Computed values

vdW-DF2 run on HfIrSn in F-43m finished: enthalpy of formation = -0.6 eV/atom
MS2 run on L12 CrPt3 in Pm-3m, +1.5% biaxial strain in the (110) plane finished: volume = 15 Å³/atom [measured: unstrained CrPt3 (Pm-3m): volume = 14.52 Å³/atom (diffraction)]